Calculated properties

formula, symmetry, system, measured, method, remark, average volume per atom [Å^3/atom]
Pb2Mn2S3Te, Pm, -, -, r2SCAN, -, 27.5
ScAu4Al, F-43m, -, -, r2SCAN, -, 18.8
CuGaSn2O6, R3, -, -, rVV10+U, -, 11.9
CaMgSn, P4/nmm, -, CaMgSn (Pnma): volume 26.68 Å³/atom (diffraction), HSE06, -, 27.6
WSCl4, P-1, -, volume 26.27 Å³/atom (diffraction), HSE06+D3(BJ), -, 25.1
LiTaO3, C2/m, -, LiTaO3 (R3c): volume 10.56 Å³/atom (diffraction), PBEsol, -, 12.0
In2SbAs, P-4m2, -, -, LDA, -, 30.3
W2AlNi, Pmm2, -, -, r2SCAN, -, 14.3
RuB, P-6m2, (10-10) plane strained biaxially by -2%, -, AM05, -, 9.6
W3NbC2N2, Pmm2, -, -, PBEsol, -, 10.3
Hg3Zn2Se5, R3m, -, -, LDA, -, 25.5
thortveitite-type Lu2Si2O7, -, -, "volume 12.51 Å³/atom (293 K, diffraction)", r2SCAN-L, -, 12.6
MgSnS3, R-3, -, -, r2SCAN+D3(BJ), -, 20.8
Li2Ga2Se3Te, C2, -, -, LDA, -, 23.7
normal spinel Mg2SnO4, -, -, -, r2SCAN, -, 11.2
In3AlAs3N, R3m, -, -, HSE06, -, 23.4
coesite (SiO2), -, (010) plane strained biaxially by +0.5%, unstrained SiO2 (C2/c): volume 12.71 Å³/atom (diffraction), Vashishta (force field), -, 11.9
K2Zn2AsSb, P-6m2, -, -, HSE06, -, 29.4
Ta3W, Immm, -, -, HSEsol+SOC, -, 17.1
BaSrNi2O6, Fm-3m, -, -, HSE12s, doubtful, 11.9
WMoO6, R3m, -, -, AM05, -, 14.0
BiSbSeTe2, P2/m, -, -, PET-OMAD-S+D3(BJ) (machine-learned potential), -, 28.9
CdO, Fm-3m, -, volume 12.95 Å³/atom (diffraction), BEEF-vdW, -, 13.9
fergusonite LuNbO4, C2/c, (001) plane strained biaxially by +1%, -, HSE06, -, 12.0
SrLaAg2Ge2, P-3m1, -, -, HSE06, doubtful: it relaxed to a cell whose proportions differ from the given one's by over 8%, 24.9
CuHg2GaS4, I-4, -, -, PET-OMAD-S (machine-learned potential), -, 21.5
TaAu4, I4/m, -, -, HISS, -, 17.1
Nb2GaC, R-3m, -, -, HSE06, -, 14.5
In2PSb, C2/m, -, -, SOGGA11, -, 24.7
SiC, I212121, at a pressure of 20 GPa, "SiC (24-layer polytype, R3m) at ambient pressure: volume 10.37 Å³/atom (diffraction)", non-SCC DFTB (tight binding), -, 10.9
Ba4Hf3TiO12, Amm2, -, -, PBEsol, -, 14.0
Ti2Ni2Pd, C2/m, -, -, PET-OMat-S (machine-learned potential), -, 13.7